DFT results

1. BaCuSF in P4/nmm, No. 129: hybrid DFT (HSE06) calculated least direct gap 2.75 eV, calculated band gap with spin-orbit coupling 2.75 eV [lab value: optical gap = 3.2 eV (at about 300 K), band gap = 3.2 eV (P4/nmm, 298 K, bulk, undoped)]
2. MgGeP2 in I-42d: DFT (r2SCAN) density 2.99 g/cm³, energy above competing phases 5 meV/atom, cohesive energy 3.50 eV/atom [lab value: MgGeP2 (sphalerite, F-43m): density = 2.92 g/cm³ (298 K, X-ray)]
3. GdAsTe in Pnma, No. 62: DFT (r2SCAN) largest atomic moment 7.05 μB, magnetisation 0.00 T, lead of parallel spins over the best other order -6 meV per magnetic atom
4. CdAl2Se4 in Fd-3m, No. 227: DFT (r2SCAN) formation energy -0.92 eV per atom
5. Ni3CuN in Pm-3m, No. 221: DFT (r2SCAN) bulk modulus 219 GPa
6. ZrNb4 in C2/m, No. 12: DFT (r2SCAN) formation energy 0.06 eV per atom
7. As2Te2S in R-3m: DFT (LDA) mean surface energy of the equilibrium shape 0.26 J/m², share of the equilibrium shape on its main form of face 54 %, flatness of the equilibrium shape 3.12, elongation of the equilibrium shape 1, sphericity of the equilibrium shape 0.76, formation energy of a 5 nm particle -0.019 eV per atom
8. Co5Ir2 in C2/m, No. 12: DFT (r2SCAN) calculated band gap 0.00 eV
9. CuAu-ordered GaAlAs2 in P-4m2, No. 115: DD-RSH-CAM with spin-orbit coupling calculated excess of the least direct gap over the band gap by DD-RSH-CAM 0.12 eV
10. BaCuScTe3 in Cmcm, No. 63, without spin polarization: DFT (r2SCAN) shear modulus 23.2 GPa, Young's modulus 58.5 GPa
11. TmPt7 in Fm-3m, No. 225: DFT (r2SCAN) formation energy -0.57 eV per atom
12. Li2ZrO3 in C2/m: DFT (r2SCAN) density 4.12 g/cm³, energy above competing phases 34 meV/atom, cohesive energy 5.82 eV/atom [lab value: Li2ZrO3 (C2/c): density = 4150 kg/m³ (298 K, theoretical density)]